{"formula": "orthorhombic Na2CdI4", "sg": "Cmmm, orthorhombic", "xc": "hybrid DFT (HSE06)", "theoretical band gap [eV]": 3.4}
{"formula": "alpha-WP2", "case": "(100) in-plane biaxial strain of +3%", "xc": "hybrid DFT (HSE06)", "theoretical band gap [eV]": 0.0, "experiment": "unstrained WP2 (Cmc21): band gap = 0 eV (a metal, no gap)"}
{"formula": "tetragonal Al2AsSb", "sg": "P-4m2, tetragonal", "case": "-1% axial strain in the [110] direction", "xc": "hybrid DFT (HSE06)", "theoretical band gap [eV]": 1.3}
{"formula": "triclinic MgZnSeS", "sg": "P1, triclinic", "case": "(001) in-plane biaxial strain of -1.2%", "xc": "hybrid DFT (HSE06)", "theoretical band gap [eV]": 2.9}
{"formula": "B2PSb", "sg": "R3m", "case": "+2% uniaxial strain along [11-20]", "xc": "hybrid DFT (HSE06)", "theoretical band gap [eV]": 0.7}
{"formula": "rhombohedral Hf2TiSe6", "sg": "R-3, rhombohedral", "case": "(0001) in-plane biaxial strain of -3%", "xc": "DFT (LDA)", "theoretical band gap [eV]": 0.0}
{"formula": "rhombohedral Be2Cd2HgS5", "sg": "R3m, rhombohedral", "xc": "TASK", "theoretical band gap [eV]": 1.8}
{"formula": "monoclinic Cs4AuHCl2", "sg": "P2/m, monoclinic", "case": "+1.5% axial strain in the [010] direction", "xc": "DFT (r2SCAN)", "theoretical band gap [eV]": 2.7}
{"formula": "tetragonal Rh3CuNi4", "sg": "P4/mmm, tetragonal", "xc": "DFT (PBEsol)", "theoretical band gap [eV]": 0.0}
{"formula": "Cd2Sc3InO8", "sg": "R-3m", "xc": "revM11", "theoretical band gap [eV]": 9.6}
{"formula": "orthorhombic SiO2", "sg": "Pna21, orthorhombic", "xc": "HSEsol", "theoretical band gap [eV]": 7.6, "experiment": "SiO2 (amorphous, fused silica): band gap = 9.0 eV (298 K)"}
{"formula": "orthorhombic La2AgAu", "sg": "Amm2, orthorhombic", "xc": "hybrid DFT (HSE06)", "theoretical band gap [eV]": 0.0}
{"formula": "trigonal Ag3Al2GaS6", "sg": "P31m, trigonal", "xc": "DD-r²SCANH", "theoretical band gap [eV]": 2.7}
{"formula": "trigonal ZnAl2SnO6", "sg": "P-3m1, trigonal", "case": "lattice fixed to that of CdAl2SnO6", "xc": "optB88-vdW", "theoretical band gap [eV]": 0.0}
{"formula": "Sr2ZnNi3Si4N2", "sg": "C222", "xc": "hybrid DFT (HSE06)", "theoretical band gap [eV]": 0.0}
{"formula": "orthorhombic NbPd2", "sg": "Cmcm, orthorhombic", "case": "lattice fixed to that of NbNi2", "xc": "DFT (LDA)", "theoretical band gap [eV]": 0.0}
{"formula": "hexagonal LiAuC2", "sg": "P-6m2, hexagonal", "xc": "SOGGA", "theoretical band gap [eV]": 1.0}
{"formula": "monoclinic InNbO4", "xc": "evGW0@r²SCAN", "theoretical band gap [eV]": 5.2}
{"formula": "cubic Ba2MnTeO6", "sg": "Fm-3m, cubic", "case": "+1.5% (001) biaxial strain, out-of-plane dimension fixed", "xc": "PBE0", "remark": "not the ground state", "theoretical band gap [eV]": 3.0}
{"formula": "tetragonal SrZn2GeP", "sg": "I4mm, tetragonal", "xc": "BEEF-vdW", "theoretical band gap [eV]": 0.0}
{"formula": "tetragonal Ba2ZrPbO6", "sg": "I4/m, tetragonal", "xc": "r²SCAN+rVV10", "theoretical band gap [eV]": 2.8}
{"formula": "tetragonal Ti2Cd", "sg": "I4/mmm, tetragonal", "case": "lattice fixed to that of Ti2Ir", "xc": "HISS+SOC", "theoretical band gap [eV]": 0.0}
{"formula": "tetragonal MgGa2SnN4", "sg": "I-42m, tetragonal", "xc": "r²SCAN+rVV10", "theoretical band gap [eV]": 1.6}
{"formula": "hexagonal KHBr2", "sg": "P63/mmc, hexagonal", "xc": "rMGGAC", "theoretical band gap [eV]": 6.1}